YVO4 in I41/amd
functional: r2SCAN+D4
remark: without LO-TO splitting
highest zone-center phonon: 920 cm-1
experiment: highest zone-centre phonon = 890 cm⁻¹ (spontaneous Raman)

zinc-blende HgTe
functional: DFT-LDA
remark: without LO-TO splitting
highest zone-center phonon: 116 cm-1
experiment: HgTe (zinc blende, F-43m): highest zone-centre phonon = 116 cm⁻¹ (film, 1.5 K, resonant Raman scattering)